Al5P2As2Sb (space group I-4m2) | PBEsol | mean electron mass 0.36 m_e
CaPdGa2Si (space group I4mm) | r2SCAN | lowest optical phonon at the zone centre (negative if imaginary) 120.7 cm⁻¹
CsI2 (space group C2/m), strained +4.5% in shear between [010] and [100] | MACE-MPA-0+D3(BJ) (machine-learned potential) | energy relative to the unstrained cell 0.649 meV/atom | shear stress 0.086 GPa
Ba2O (space group P4/nmm) | r2SCAN (remark: without LO-TO splitting) | top optical phonon 334 cm-1
Ba2CaPbSe4 (space group P2/m), on the lattice of Ba2CaPbTe4 | r2SCAN (remark: without LO-TO splitting) | top optical phonon 141 cm-1
TiFeCoSi (space group F-43m), +1.5% isotropic strain within the (001) plane | LAK | net moment 0.25 μB/atom; vs experiment: unstrained TiFeCoSi (F-43m): saturation moment per atom 0.3108 μB (magnetometry)
LaCaNiCu (space group Amm2) | PBEsol | lowest optical phonon at the zone centre (negative if imaginary) 86.46 cm⁻¹ | electron-phonon coupling constant λ 0.450 | electrons' mean free path at 300 K 4.378 nm
Fr4Na4Te3Se (space group I4mm) | HISS (remark: without LO-TO splitting) | top optical phonon 186 cm-1
HgGa4As4S (space group R3m) | r2SCAN | density 5.784 g/cm³ | mean distance to the nearest neighbour 2.431 Å | lattice constant a 4.024 Å | lattice constant c 49.82 Å | mean distance from the Hg site to its 4 nearest neighbours 2.597 Å
Cd3Hg2Se5 (space group R3m) | r2SCAN | lattice constant a 4.356 Å | lattice constant c 53.19 Å | density 6.461 g/cm³ | mean distance to the nearest neighbour 2.661 Å | shortest distance from Hg to its first shell of neighbours 2.673 Å | longest distance from Hg to its first shell of neighbours 2.676 Å
TiWNiAl (space group F-43m) | r2SCAN | volume 14.1 Å³/atom
NaLaRuH6 (space group F-43m), strained +2.25% in shear between [001] and [110] | LAK | energy relative to the unstrained cell 0.623 meV/atom | shear stress 0.792 GPa
CuHg2InSe4 (space group I-42m) | LDA | volume 25.5 Å³/atom
LaSb2O4I (space group P4/mmm) | SevenNet-0 (machine-learned potential) | elastic constant C44 5.45 GPa | Poisson's ratio (Hill average) 0.335
PbO2 (space group C2/m), uniaxial strain ∥ [010]: +3% | r2SCAN | lattice constant a 15.46 Å | lattice constant b 3.498 Å | lattice constant c 4.908 Å | density 9.019 g/cm³ | mean distance to the nearest neighbour 2.144 Å | shortest distance from Pb to its first shell of neighbours 2.126 Å; vs experiment: unstrained PbO2 (plattnerite (rutile type), P42/mnm): density 9.42 g/cm³
Na2LiSb (space group P6_3/mmc) | r2SCAN | hole mass (harmonic mean over directions) 0.467 m_e